DFT results

formula  space group  system  functional  remark  result  experimental value
Hf4N  Cmmm  -  HSE06  doubtful: it includes the strain energy of another functional's geometry  energy of formation -0.78 eV/atom  -
MgNaAsO4  No. 82  10 GPa  r²SCAN  -  lattice constant a 5.177 Å; lattice constant c 6.635 Å; density 3.477 g/cm³; mean distance to the nearest neighbour 1.782 Å; shortest distance from Na to its first shell of neighbours 2.183 Å; longest distance from Na to its first shell of neighbours 2.183 Å  -
KRb2VO4  I-42m  at 2.5 GPa  PBEsol  without LO-TO splitting  top optical phonon 825 cm-1  -
YBS3  C2/m  -  r²SCAN  -  hole mass (harmonic mean over directions) 0.798 m_e  -
NiRh2  No. 71  -  LDA  -  density of states within about 0.2 eV of the Fermi level 1.700 states/eV per atom; mean Fermi velocity 2.648 10⁵ m/s  -
antiperovskite AuCa3N  -  -1.2% uniaxial strain parallel to [001]  HSE06  -  density of states within about 0.2 eV of the Fermi level 0.435 states/eV per atom; energy relative to the unstrained cell 0.965 meV/atom; uniaxial stress, positive in tension -1.192 GPa  -
Ba2Sb2O5  P21/c  -  r2SCAN+D3(BJ)  doubtful: it includes the strain energy of another functional's geometry  energy of formation -2.27 eV/atom  -
NbLa2NaO6  No. 146  -  HSE06  -  shear modulus (Hill average) 46.89 GPa; Young's modulus (Hill average) 114.1 GPa; elastic constant C11 179.8 GPa; elastic constant C12 76.49 GPa; elastic constant C13 24.59 GPa; elastic constant C33 74.26 GPa  -
open-framework Si (Si24)  Cmcm  -1% biaxial strain in the (010) plane  GFN1-xTB (tight binding)  -  energy relative to the unstrained cell 2.045 meV/atom; mean in-plane stress, positive in tension -1.406 GPa  -
CsOsF6  R-3m  -  PBEsol  -  shear modulus (Hill average) 5.61 GPa; Young's modulus (Hill average) 14.73 GPa; elastic constant C11 24.72 GPa; elastic constant C12 10.07 GPa; elastic constant C13 5.73 GPa; elastic constant C33 25.92 GPa  -
Al3GaAs3P  No. 160  -  PBEsol  without LO-TO splitting  top optical phonon 399 cm-1  -
Cu2GeS2Se  Imm2  +1% biaxial strain in the (001) plane, other dimensions held  WC  -  density of states within about 0.2 eV of the Fermi level 0.072 states/eV per atom  -
stannite-type HgCu2GeS4  -  biaxial ε_∥ = +1%, (110) plane  HSE06  -  calculated smallest direct gap 1.158 eV; energy relative to the unstrained cell 1.639 meV/atom; mean in-plane stress, positive in tension 1.298 GPa  unstrained HgCu2GeS4 (high-temperature orthorhombic, Pmn21): band gap 1.6 eV
LaCuAl2Ga  I4mm  -1.5% biaxial strain in the (001) plane  MACE-MPA-0 (machine-learned potential)  -  volume 19.2 Å³/atom  -
TiNi5  Cmmm  -2% uniaxial strain along [001]  LDA  -  volume 10.6 Å³/atom  -
SnGa4  No. 12  -  BLYP  -  density of states within about 0.2 eV of the Fermi level 0.413 states/eV per atom  -
Lu2SrS2H4  No. 139  -  PBEsol+D3(BJ)+SOC  without LO-TO splitting  top optical phonon 1123 cm-1  -
CuCaSi3  No. 107  -  rev-vdW-DF2  -  density of states within about 0.2 eV of the Fermi level 0.203 states/eV per atom  -
TaGa2AsO8  No. 65  -  r²SCAN  -  calculated band gap 1.70 eV  -
Cd2RbCsP2  No. 99  biaxial ε_∥ = -1.6%, (001) plane  HSE06  -  lattice constant a 4.468 Å; lattice constant c 8.677 Å; density 4.843 g/cm³; mean distance to the nearest neighbour 2.969 Å; shortest distance from P to its first shell of neighbours 2.713 Å; longest distance from P to its first shell of neighbours 2.729 Å  -
InAg  No. 51  -  HSEsol+SOC  -  density of states within about 0.2 eV of the Fermi level 0.218 states/eV per atom; mean Fermi velocity 10.32 10⁵ m/s  -
CuCo3Ta2  No. 166  -  r²SCAN  -  lowest optical phonon at the zone centre (negative if imaginary) -74.82 cm⁻¹  -
AlIn3N3Sb  No. 160  -  PBEsol  -  calculated band gap 0.00 eV  -
SnCuLu  No. 186  -  r2SCAN+SOC  -  density of states within about 0.2 eV of the Fermi level 0.127 states/eV per atom  -
hydrogen bromide phase III  -  1 GPa  rVV10  -  volume 19.6 Å³/atom  HBr (Cmc21) at ambient pressure: volume 23.36 Å³/atom (diffraction)
AlIn5N6  No. 115  -  LDA  -  volume 14.3 Å³/atom  -
Ir5Mo  No. 65  -  HSE12s  without LO-TO splitting  top optical phonon 242 cm-1  -
RuTi2  No. 123  -  PBEsol  -  phonon-limited resistivity at 300 K 39.1 μΩ cm  -
In2GaAs2Sb  No. 119  -  PET-OMAD-S (machine-learned potential)  -  shear modulus (Hill average) 22.73 GPa; Young's modulus (Hill average) 59.13 GPa; elastic constant C11 83.54 GPa; elastic constant C12 23.80 GPa; elastic constant C13 40.02 GPa; elastic constant C33 70.59 GPa  -
Cu2LiSi  No. 225  -  HSE12s+SOC  without LO-TO splitting  top optical phonon 421 cm-1  -
MgBaC2N4  No. 10  -  PET-OMAD-S (machine-learned potential)  -  volume 14.7 Å³/atom  -
MoW3Ta2  No. 38  -  r2SCAN+SOC  -  volume 16.5 Å³/atom  -